Calculations on MnP-type PdSi in Pnma with DFT (r2SCAN) yield an atomic volume of 15 A^3/atom. Experimentally, it has a volume of 14.65 Å³/atom (diffraction). With r2SCAN+rVV10, we obtain for W2SSeTe2 in No. 156 (at 1 GPa) an atomic volume of 22 A^3/atom.